{"compound": "ordered Hf₀.₂₅Ti₀.₇₅Se₂", "space_group": "I4̄2m", "method": "MACE-MPA-0 (machine-learned potential)", "cell volume per atom [Å³/atom]": 22.3}
{"compound": "Co3Ni2Si10", "space_group": "C2/m", "system": "+1% uniaxial strain along [001]", "method": "PBEsol", "DOS near E_F (about ±0.4 eV) [states/eV per atom]": 0.216, "energy relative to the unstrained structure [meV atom⁻¹]": 1.114, "σ (uniaxial, tension positive) [GPa]": 2.833}
{"compound": "Sn2Ge3Si3", "space_group": "Cm", "method": "PET-OMAD-S (machine-learned potential)", "cell volume per atom [Å³/atom]": 24.2}
{"compound": "bismoclite (BiOCl)", "method": "MACE-MPA-0+D3(BJ) (machine-learned potential)", "remark": "without LO-TO splitting", "highest phonon wavenumber at q = 0 (without LO–TO splitting) [cm⁻¹]": 474}
{"compound": "B1 In2 Sb3", "space_group": "P3̄m1", "system": "+2% biaxial strain in the (11-20) plane", "method": "PBEsol", "remark": "doubtful", "energy relative to the unstrained structure [meV atom⁻¹]": 5.534}
{"compound": "BiMnO3", "space_group": "R3m", "method": "MACE-MPA-0 (machine-learned potential)", "cell volume per atom [Å³/atom]": 13.2}
{"compound": "ordered Ge₁.₅Si₁.₅N₄", "space_group": "P6̄", "system": "+3.6% biaxial strain in the (0001) plane", "method": "PBE", "electron effective mass m* [m0]": 0.32}
{"compound": "Ni8In2Se", "space_group": "P4/mmm", "method": "PET-OMat-S (machine-learned potential)", "elastic stiffness constant C44 [GPa]": 68.93, "Hill-averaged Poisson ratio": 0.340, "polycrystalline longitudinal elastic wave velocity v_l [km s⁻¹]": 4.958, "shear sound speed (polycrystalline) [km s⁻¹]": 2.441, "θ_D^el [K]": 345.5}
{"compound": "Mg1 O6 Sn2 Zn1", "space_group": "R3", "method": "MACE-MPA-0 (machine-learned potential)", "elastic stiffness constant C44 [GPa]": 43.12, "Hill-averaged Poisson ratio": 0.326, "polycrystalline longitudinal elastic wave velocity v_l [km s⁻¹]": 6.133, "shear sound speed (polycrystalline) [km s⁻¹]": 3.114, "θ_D^el [K]": 456.5}
{"compound": "zinc-blende InP", "method": "PBE", "calculated min. direct gap [eV]": 0.420, "lab value": "band gap = 1.3 eV (300 K)"}
{"compound": "I1 Li1", "space_group": "Fm3̄m", "method": "PBE", "enthalpy of formation [eV/atom]": -1.42, "lab value": "formation enthalpy = -270.3 kJ/mol (cubic, 298 K)"}
{"compound": "Bi1 O2 Sc1 Te1", "space_group": "I4mm", "method": "PBEsol", "unit-cell edge length a [Å]": 3.815, "c lattice constant [Å]": 12.25, "theoretical density [g/cm3]": 7.700, "mean nearest-neighbour (NN) spacing [Å]": 2.394, "minimum first-shell distance around Bi [Å]": 2.319, "maximum first-shell bond length around bismuth [Å]": 2.319}
{"compound": "C", "system": "freestanding sheet, +4.8% uniaxial strain in its plane, at right angles to a shortest lattice vector, other dimensions held", "method": "PBE", "lowest zone-center optical phonon frequency (negative if imaginary) [cm⁻¹]": 868.1}
{"compound": "N1 Si1 Ti2", "space_group": "R3̄m", "system": "+2.25% biaxial strain in the (11-20) plane, other dimensions held", "method": "r2SCAN", "DOS near E_F (about ±0.2 eV) [states/eV per atom]": 0.668, "average v_F [10⁵ m/s]": 4.000, "energy relative to the unstrained structure [meV atom⁻¹]": 15.54, "average in-plane normal stress (+ tensile, − compressive) [GPa]": 8.536}
{"compound": "Cu1 S3 Ta1", "space_group": "Pnma", "system": "+1.5% biaxial strain in the (001) plane", "method": "PBEsol", "cell volume per atom [Å³/atom]": 19.4, "lab value": "unstrained Cu1 S3 Ta1 (Pnma): volume = 19.80 Å³/atom (diffraction)"}
{"compound": "2H-WSe₂", "method": "LDA", "cell volume per atom [Å³/atom]": 19.6, "lab value": "volume = 20.26 Å³/atom (diffraction)"}
{"compound": "Al3 As1 Ga3 P5", "space_group": "P3m1", "system": "+1% biaxial strain in the (0001) plane", "method": "HSE06@PBE", "calculated min. direct gap [eV]": 2.059}
{"compound": "InAlPAs", "space_group": "R3m", "method": "PBEsol", "cell volume per atom [Å³/atom]": 24.0}
{"compound": "Hf1 Ni1 Si4", "space_group": "Amm2", "system": "at 4 GPa", "method": "PW91", "DOS near E_F (about ±0.2 eV) [states/eV per atom]": 0.526}
{"compound": "Ag2Cd", "space_group": "P63/mmc", "method": "PBE", "DOS near E_F (about ±0.4 eV) [states/eV per atom]": 0.318}
{"compound": "As1 Li2 N1 Pb1", "space_group": "P4/mmm", "system": "+0.5% biaxial strain in the (001) plane", "method": "LDA", "cell volume per atom [Å³/atom]": 15.4}
{"compound": "Ni3 Pd3 Rb4 S8", "space_group": "C2", "system": "-1% biaxial strain in the (001) plane", "method": "r2SCAN", "electron effective mass m* [m0]": 1.12}
{"compound": "K1 La1 Mo1 O4", "space_group": "P4/nmm", "method": "PBEsol", "shear sound speed (polycrystalline) [km s⁻¹]": 2.813, "θ_D^el [K]": 384.0}
{"compound": "ordered Ga₀.₅Al₀.₅N", "space_group": "R3m", "method": "r2SCAN", "remark": "doubtful: it includes the strain energy of another functional's geometry", "energy relative to the P4̄m2 ordering [meV atom⁻¹]": 5.873}